DFT results

At the DFT-PBEsol level, MgScZr (space group I4mm) shows a volume of 23 Å³/atom.
At the vdW-DF-C09 level, cubic spinel Zn<sub>2</sub>GeO<sub>4</sub> shows a volume of 10 Å³/atom. Experiment gives Zn2GeO4 (R-3) a volume of 13.41 Å³/atom (diffraction).
At the DFT-PBEsol level, orthorhombic SrCuFe<sub>2</sub>F<sub>8</sub> (space group Cmmm, orthorhombic) shows a volume of 13 Å³/atom.
According to DFT-r2SCAN, monoclinic OsRu<sub>2</sub>Pd<sub>4</sub> (space group C2/m, monoclinic) has a volume of 14 Å³/atom.
According to PET-OMat-S (machine-learned potential), Nb2V3Tl (space group Amm2) has a volume of 17 Å³/atom.
At the DFT-r2SCAN level, trigonal RbCaVCl<sub>6</sub> (space group P312, trigonal) shows a volume of 31 Å³/atom.
According to DFT-r2SCAN, YFeRuAsP (space group C2) has a volume of 16 Å³/atom.
According to DFT-PBEsol, Ti6PtGe2 (space group P-62m) has a volume of 16 Å³/atom.